First-principles data

| Crystal | Space group | System | Method | Remark | Result | experiment |
|---|---|---|---|---|---|---|
| Mn2AlB2 MAB phase | Cmmm | +2% uniaxial strain along [100] | DFT-r2SCAN | - | net magnetic moment μ 0.19 μB/atom | - |
| ordered Mg0.5Zn0.5Se | #166 | under biaxial strain of +2% in the (0001) plane | r²SCANh | - | calculated lowest direct bandgap 1.605 eV | - |
| FeCoSnSi3 | #5 | - | DFT-PBEsol | - | average bond length from Sn to its 15 closest atoms 2.851 Å; average bond length from Si to its 15 closest atoms 2.841 Å | - |
| HoCo3B2 | #191 | [11-20] axis strained uniaxially by +3% | SevenNet-l3i5 (machine-learned potential) | - | mean atomic volume 10.9 Å3/atom | unstrained HoCo3B2 (P6/mmm): volume = 10.99 Å³/atom (diffraction) |
| AgTaCl6 | R-3 | - | DFT-HSE06 | - | mean atomic volume 26.8 Å3/atom | - |
| AlSb | #136 | - | DFT-r2SCAN | - | length of lattice vector a 7.528 Å; lattice constant c 4.386 Å; density 3.975 g cm⁻³; average nearest-neighbour interatomic distance 2.663 Å; shortest Al–neighbor distance in the first coordination shell 2.663 Å; maximum first-shell bond length around aluminum 2.697 Å | AlSb (zincblende, F-43m): density = 4.22 g/cm³ |
| CsKRbIrH6 | F-43m | - | r²SCAN+D3(BJ)-ATM | - | mean atomic volume 16.4 Å3/atom | - |
| Cd4SnS3Se2 | #44 | - | DFT-r2SCAN | without LO-TO splitting | highest Γ-point phonon frequency 241 cm⁻¹ | - |
| CrCu3Se4 | #215 | - | WC | - | electronic DOS in a window of about ±0.4 eV centered on the Fermi energy 0.333 states/eV per atom; spin polarisation in the vicinity of the Fermi level 87.10 %; largest atomic spin magnetic moment 1.251 Bohr magnetons | - |
| InPS3Se | #1 | [001] axis strained uniaxially by +1.5% | PET-OMAD-S+D3(BJ) (machine-learned potential) | - | mean atomic volume 23.1 Å3/atom | - |
| Pd3Cu | #194 | - | SOGGA | - | compression modulus 202 GPa | - |
| VRuAs | #216 | - | DFT-HSE06 | - | calculated lowest direct bandgap 1.950 eV | - |
| AlIn3Si2S2 | #5 | - | mBEEF | - | ΔEf -0.27 eV atom⁻¹ | - |
| MgH2CdO2Cl2 | #156 | - | DFT-PBEsol | - | static dielectric constant κ 8.1 | - |
| Mo5GeSi4 | P4/mmm | - | PET-MAD-S 1.6 (machine-learned potential) | - | mean atomic volume 14.0 Å3/atom | - |
| fluorite-type PtAl2 | Fm-3m | -2.4% uniaxial strain along [001] | LAK | - | mean atomic volume 17.2 Å3/atom | unstrained PtAl2 (Fm-3m): volume = 17.20 Å³/atom (diffraction) |
| Rb2BaSn2Te4 | C2/m | - | MACE-MPA-0 (machine-learned potential) | - | compression modulus 14 GPa | - |
| ordered SnSe1.75S0.25 | #160 | - | DFT (LDA) | - | mean atomic volume 25.0 Å3/atom | - |
| WPt2Ni | #123 | - | DFT-HSE06 | - | calculated bandgap 0.00 eV | - |
| SiSn | Pmna | - | PET-OMAD-S (machine-learned potential) | metallic, and in good metals electrons carry most of the heat; the lattice part leaves out scattering by electrons, so may be too high | lattice thermal conductivity at 300 K, averaged over x, y and z 7.520 W/(m K); Tr(κL)/3 at 300 K with zero isotopic mass variance 7.811 W/(m K) | - |
| Ca4Ru | #221 | - | HISS | - | lowest ω_opt(Γ) (< 0 if imaginary) 61.40 cm⁻¹ | - |
| TiTaRe2 | #47 | - | DFT-r2SCAN | - | electron-phonon coupling parameter 0.234; electron mean free path (EMFP) at 300 K 16.31 nm | - |
| Ca4CdCuO6 | #12 | - | MACE-MPA-0 (machine-learned potential) | - | compression modulus 97 GPa | - |
| CdZn3Se2Te2 | Pm | -1.2% biaxial strain in the (010) plane | PET-MAD-S 1.6 (machine-learned potential) | - | strain energy 2.483 meV per atom; average in-plane normal stress (+ tensile, − compressive) -1.185 GPa | - |
| BaMg2Sb2 | #15 | - | DFT-r2SCAN | without LO-TO splitting | highest Γ-point phonon frequency 289 cm⁻¹ | - |
| BeTe | #216 | +1.5% [001] uniaxial strain, lateral dimensions fixed | TM | - | calculated bandgap 1.91 eV | unstrained BeTe (F-43m): band gap = 2.8 eV |
| CuAgGaAlO4 | I-4 | - | DFT-r2SCAN | - | ΔEf -1.69 eV atom⁻¹ | - |
| Sc2InN3 | #12 | - | DFT-HSE06 | - | mean atomic volume 11.7 Å3/atom | - |
| Heusler-type Mn3Si | - | [001] axis strained uniaxially by -1.2% | DFT-PBEsol | doubtful | density 7.465 g cm⁻³; average nearest-neighbour interatomic distance 2.407 Å; shortest Si–neighbor distance in the first coordination shell 2.407 Å; maximum first-shell bond length around silicon 2.407 Å; average Poisson strain 0.434 % | unstrained Mn3Si (cubic, Fm-3m): density = 6.6 g/cm³ |
| In2Sc2AlN5 | R3m | - | BEEF-vdW | - | calculated bandgap 1.09 eV | - |
| LaAgZn2 | #166 | - | HISS+SOC | - | calculated bandgap 0.00 eV | - |
| TiTaMnNi | #216 | - | OFR2 | - | electronic DOS in a window of about ±0.2 eV centered on the Fermi energy 1.113 states/eV per atom; ⟨vF⟩ 2.832 10⁵ m/s | - |